First-principles data

RbAgO2(100) slab in C2/c, 6.5 Å film by HISS (remark: doubtful: it includes the strain energy of another functional's geometry) → surface energy σ 0.26 J/m²
NpO2F2 in R-3m, sheet, 2 layers by HISS → theoretical bandgap 5.41 eV
cubic Mn2FeGa by PBEsol (remark: doubtful) → lowest zone-center optical phonon frequency (negative if imaginary) 196.8 cm-1
CuGeNO(110) slab in Pmc21, 8.4 Å film by r2SCAN+D3(BJ) (remark: doubtful: it includes the strain energy of another functional's geometry) → surface energy σ 1.55 J/m²
CuHfNS in R-3m, (11-20) surface, 5.4 Å film by HSE06 → theoretical bandgap 1.39 eV
EuSe2 in Immm by r2SCAN → magnetic moment per atom 2.00 μB per atom [expt.: EuSe2 (tetragonal, I4/mcm): saturation moment per atom 2.333 μB (single crystal, in a saturating field, 2 K, isothermal magnetisation)]
AgBSe2(110) slab in I-42d, 6.0 Å film by r2SCAN → surface energy σ 0.22 J/m²
PbO2(100) slab in Pnma, 8.1 Å film by HSE06 (remark: doubtful: this k-mesh is coarse for a metal) → E_vac − E_VBM 7.83 eV
Ge8S3SeTe4 in P1, neutral Te vacancy (site 3 of 4), 32-atom cell by HSE06 → theoretical HOMO-LUMO energy gap ΔE_HL 0.064 eV
Rb2InBiBr5Cl in P1 by SOGGA11-X (remark: doubtful: it includes the strain energy of another functional's geometry) → enthalpy of mixing ΔH_mix from the R3 end members Rb2InBiCl6 and Rb2InBiBr6 -0.868 meV atom⁻¹
Fe6BSiGe in P-6 by PBEsol → average DOS within approximately ±0.4 eV of the Fermi level 0.693 states/eV per atom, near-E_F spin polarization -42.75 %, maximum spin magnetic moment on a single atom 2.198 μB, magnetocrystalline anisotropy per atom (positive favours an easy axis over an easy plane) 0.008 meV atom⁻¹, MCA energy density (+ easy axis, − easy plane) 0.121 MJ/m³, M_orb for the most magnetic atomic species 0.048 μB
Sr7H12Br2 in P-6, neutral Br vacancy (15-fold site), 63-atom cell, from the pure elements by r2SCAN+D3(BJ)-ATM (remark: doubtful: a label or description may not fit the structure that was computed) → defect formation enthalpy ΔH_f 4.53 eV
FrLiWO4 in I-4, neutral Li-on-W antisite defect, 28-atom cell by DD-r2SCANH (remark: doubtful: the cell's symmetry or starting geometry may have kept it from a lower structure) → theoretical widest DOS gap near the Fermi level E_F 2.520 eV, theoretical HOMO-LUMO energy gap ΔE_HL 2.148 eV, cell spin magnetic moment 5 μB, maximum spin magnetic moment on a single atom 1.033 μB
Zr2O in P42/mnm by MS-B86bl → average DOS within approximately ±0.4 eV of the Fermi level 0.546 states/eV per atom
Ca2AgAl7 in P4mm, neutral Al vacancy (site 4 of 5), 40-atom cell, from the pure elements by PBEsol → defect formation enthalpy ΔH_f 1.50 eV
Sr2PtNSb in P4/mmm, In substituting for Sb, 1 in 6 by r2SCAN-L (remark: doubtful: it includes the strain energy of another functional's geometry) → substitutional energy 1.41 eV